In experiments on Ta0.5W0.5B (alloy, Cmcm), the bulk modulus is 337 GPa (radial X-ray diffraction in a diamond-anvil cell). We ran r2SCAN meta-GGA on WTaB2 (#26) and found that its bulk modulus B is 329 GPa.

We ran r2SCAN meta-GGA on Ta2NbC2 (C2/c) and found that its bulk modulus B is 256 GPa.

We ran r2SCAN meta-GGA on PtPdLaGe2 (#129) and found that its bulk modulus B is 128 GPa.

When SrIn2Bi2 (P63/mmc) is calculated with r²SCAN+rVV10, the bulk modulus B is 37 GPa.

We ran r²SCAN+rVV10 on Cu2Ba3Rb2Sb2S10 (#12) and found that its bulk modulus B is 35 GPa.

We ran r2SCAN meta-GGA on MnCoRhSb (F-43m) and found that its bulk modulus B is 173 GPa.

We ran r2SCAN meta-GGA on GaAg3La2 (#25) and found that its bulk modulus B is 61 GPa.

We ran r2SCAN meta-GGA on AuPd3Zr8 (#123) and found that its bulk modulus B is 129 GPa.

We ran r2SCAN meta-GGA on Rh2Ni3Cr3 (#71) and found that its bulk modulus B is 181 GPa.

We ran r²SCAN+rVV10 on C9H9N5O3 (#9) and found that its bulk modulus B is 17 GPa.

We ran r2SCAN meta-GGA on Zn2Ni9V (#123) and found that its bulk modulus B is 208 GPa.

We ran r²SCAN+rVV10 on In2Mg2Se4S (#164) and found that its bulk modulus B is 38 GPa.

When Al6Fe6Ca (#71) is calculated with r2SCAN meta-GGA, the bulk modulus B is 115 GPa.

We ran r2SCAN meta-GGA on PdCo2Hf3 (#123) and found that its bulk modulus B is 152 GPa.

We ran r²SCAN+U on CaYV2O6 (Pc) and found that its bulk modulus B is 190 GPa.

When PdRhTa (#63) is calculated with r2SCAN meta-GGA, the bulk modulus B is 241 GPa.